alpha-TeO2 (P41212), on the r2SCAN structure; HSE06 hybrid DFT; computed band gap 4.12 eV [observed: optical gap = 3.5 eV]
monoclinic Ba2V4Te3O18 (C2/c), on the r2SCAN structure; LC-ωPBE; computed band gap 9.44 eV
orthorhombic bixbyite manganese(III) oxide; B3LYP; computed band gap 2.49 eV [observed: Mn2O3 (ζ, perovskite, P-1): band gap = 0.45 eV (direct)]
diopside (calcium magnesium metasilicate); r2SCANh; computed band gap 6.91 eV
triclinic LiSrAl3N4 (strontium lithium nitridoaluminate) (P-1), on the r2SCAN structure; HISS; computed band gap 4.75 eV [observed: band gap = 4.7 eV]
trigonal Cs3Sb2Br9 (cesium antimony bromide) (P-3m1), on the r2SCAN+rVV10 structure; B3LYP; computed band gap 2.85 eV [observed: optical gap = 2.5 eV (layered vacancy-ordered perovskite, powder, UV-vis reflectance)]
monoclinic perovskite bismuth manganite (C2/c); DFT-LDA; computed band gap 0.11 eV [observed: band gap = 0.9 eV (monoclinic distorted perovskite, powder, soft X-ray emission and absorption)]
CaFe2O4-type strontium indate; HSEsol; computed band gap 3.60 eV [observed: band gap = 3.6 eV (tunnel structure)]
Na3WO4Cl (P4/nmm), on the r2SCAN structure; DD-RSH-CAM with spin-orbit coupling; computed band gap 8.77 eV
A15 V3Ge (Pm-3n); optB86b-vdW; computed band gap 0.00 eV [observed: band gap = 0 eV (A15, a metal, no gap)]
Nb3Se5Cl7 (P21/m), on the r2SCAN+rVV10 structure; PBE0 (remark: it relaxed far from the starting structure); computed band gap 2.73 eV [observed: band gap = 1.49 eV (monoclinic, 300 K)]
SmAlO3 (Pnma); BLYP (remark: 4f levels left out); computed band gap 4.96 eV
gamma-germanium nitride; r2SCAN+rVV10; computed band gap 2.67 eV
α-beryllium hydride; PBE0; computed band gap 7.40 eV
monoclinic Ba3V4O13 (C2/c); HSE06 hybrid DFT; computed band gap 4.68 eV
zinc blende aluminum nitride; HSEsol; computed band gap 4.49 eV [observed: band gap = 5.34 eV (zincblende)]
SiP2O7 (Pa-3); revTPSS; computed band gap 5.94 eV
orthorhombic Fe3Al2Si4 (Cmcm); HSE06 hybrid DFT; computed band gap 0.00 eV
orthorhombic In4Te3 (tetraindium tritelluride) (Pnnm), on the r2SCAN+rVV10 structure; DD-r2SCANH (remark: without spin–orbit coupling, which may invert its bands); computed band gap 0.52 eV [observed: band gap = 0.46 eV]
vacancy-ordered layered perovskite cesium bismuth bromide, on the r2SCAN+rVV10 structure; G0W0 from r2SCAN, plus r2SCAN's shift by spin-orbit coupling; computed band gap 3.25 eV [observed: optical gap = 2.6 eV (trigonal layered perovskite derivative, powder, UV-vis diffuse reflectance)]
RbCuZrS3 (Cmcm), on the r2SCAN structure; r2SCANh; computed band gap 1.44 eV [observed: band gap = 1.44 eV (diffuse reflectance)]
tetragonal RbSn2Br5 (I4/mcm), on the r2SCAN+rVV10 structure; mTASK; computed band gap 3.30 eV [observed: optical gap = 3.2 eV (powder, optical spectroscopy)]
perovskite lanthanum indate; HSE06+D3; computed band gap 4.54 eV
NaBa4Sb3O12 (Im-3m); HSE06, corrected for spin-orbit coupling; computed band gap 3.69 eV